DFT results

Q: What does hybrid DFT (HSE06) give for orthorhombic SrBa2Na3AsSb2 [Amm2, orthorhombic]?
A: The mean bond length at the Sr site for 11-fold coordination is 3.650 Å.

Q: What does hybrid DFT (HSE06) give for a neutral vacant aluminum site (Va_Al) (next to 4 N) in tetragonal Al3N2P [I-4m2, tetragonal] (54-atom supercell, elemental reference states) (remark: doubtful: it includes the strain energy of another functional's geometry)?
A: The E_form is 5.94 eV.

Task: estimate the PET-OMAD-S (machine-learned potential) result for monoclinic In4Mg4Ba5 (101) [C2/m, monoclinic] (14.1 Å thin film).
Answer: surface energy per unit area 0.50 J m-2

Q: What does WC give for a rhodium atom occupying a cobalt lattice site (Rh_Co) in cubic Co2La [Fd-3m, cubic] (25% Rh-doped)?
A: The mean density of states in a window of roughly ±0.4 eV centred on EF is 1.140 states/eV per atom, the degree of spin polarisation around EF is -42.51 %, the net spin magnetization integrated over the cell is 1.9 μ_B and the highest spin magnetic moment among all atomic sites is 0.747 μ_B.

Task: estimate the hybrid DFT (HSE06) result for cubic Cu3CaSi4O12 [Im-3, cubic].
Answer: Poisson's ratio (Voigt–Reuss–Hill average) 0.224, speed of sound (longitudinal, polycrystalline) 9.956 km s⁻¹, aggregate shear-wave velocity VS 5.938 km s⁻¹ and Debye temperature derived from elastic moduli 965.9 K

Task: estimate the DFT-PBEsol result for monoclinic Al8Cu2AgNi3 [Pm, monoclinic].
Answer: calculated electronic band gap 0.00 eV

Task: estimate the DFT (r2SCAN) result for a tantalum atom occupying a nickel lattice site (Ta_Ni) (14-fold site) in rhombohedral Ni4Ti3 [R-3, rhombohedral] (sublattice concentration 1/16).
Answer: substitutional energy 1.45 eV

Q: What does DFT (r2SCAN) give for rhombohedral Al2CoTi (11-20) [R3m, rhombohedral] (8.5 Å thin film)?
A: The average nearest-neighbor distance is 2.382 Å, the distance between the top and bottom atomic planes of the slab is 7.324 Å and the smallest interatomic separation is 2.160 Å.

Q: What does WC give for a phosphorus atom occupying a selenium lattice site (P_Se) in cubic ordered ZnSe0.25Te0.75 [P-43m, cubic] (sublattice concentration 1/4) (remark: doubtful)?
A: The substitutional energy is 1.26 eV.

Task: estimate the hybrid DFT (HSE06) result for beta-Sn [I41/amd].
Answer: atomic volume 27.3 Å3/atom
As measured, Sn (I41/amd) has a volume of 27.05 Å³/atom (diffraction).

Task: estimate the N12-SX result for rhombohedral Bi2S2Se [R-3m, rhombohedral].
Answer: calculated lowest direct band-gap energy E_dir 1.651 eV

Q: What does HISS give for orthorhombic Bi3NaO4Br2 (110) [Amm2, orthorhombic] (5.9 Å thin film)?
A: The calculated electronic band gap is 3.57 eV.

Q: What does DFT-PBEsol give for M-fergusonite NbTbO4 (010) (11.0 Å thin film) (remark: doubtful: the run may have ended in a false, metastable or unconverged electronic or spin state)?
A: The surface energy per unit area is 1.29 J m-2.

Q: What does DFT-PBEsol give for tetragonal AgZrHf (100) [I4mm, tetragonal] (8.0 Å thin film)?
A: The surface energy per unit area is 2.01 J m-2.

Q: What does r²SCAN+rVV10 give for rhombohedral Al4CoRh2Ir (10-10) [R-3m, rhombohedral] (4.8 Å thin film)?
A: The mean density of states in a window of roughly ±0.2 eV centred on EF is 0.466 states/eV per atom, the degree of spin polarisation around EF is -20.31 % and the highest spin magnetic moment among all atomic sites is 1.762 μ_B.

Q: What does r²SCAN+SOC give for Ta4Nb [I4/m]?
A: The mean density of states in a window of roughly ±0.4 eV centred on EF is 1.298 states/eV per atom.

Task: estimate the DFT (LDA) result for Ge substituting for P (site 2 of 3) in GaAl5P6 [P31m] (1 in 18).
Answer: calculated widest gap in the density of states around EF 1.254 eV and calculated energy separation between the highest filled and lowest empty states 0.000 eV

Task: estimate the DFT-PBEsol result for tetragonal CuAg4La5 (110) [P4/mmm, tetragonal] (10.4 Å thin film).
Answer: mean density of states in a window of roughly ±0.2 eV centred on EF 1.105 states/eV per atom

Task: estimate the DFT-PBEsol result for monoclinic Ni5Ir (110) [C2/m, monoclinic] (12.8 Å thin film).
Answer: surface energy per unit area 2.63 J m-2

Q: What does DFT (r2SCAN) give for the neutral copper interstitial (Cu_i) in orthorhombic TaCa2Na3O6 [Fddd, orthorhombic] (24-atom supercell, elemental reference states)?
A: The E_form is 5.20 eV.

Task: estimate the DFT-PBEsol result for monoclinic Au5Ta [C2/m, monoclinic].
Answer: atomic volume 17.1 Å3/atom

Q: What does vdW-DF-C09 give for tetragonal BiNiO4 [I4_1md, tetragonal]?
A: The magnetic moment is 0.14 μB/atom.

Task: estimate the hybrid DFT (HSE06) result for a silicon atom occupying a gallium lattice site (Si_Ga) in tetragonal ordered YCu2Ga0.5Al1.5 [P-4m2, tetragonal] (sublattice concentration 1/4).
Answer: substitutional energy -0.09 eV

Q: What does r²SCAN+D4 give for SrCaO4 [C2]?
A: The calculated widest gap in the density of states around EF is 3.582 eV and the calculated energy separation between the highest filled and lowest empty states is 3.582 eV.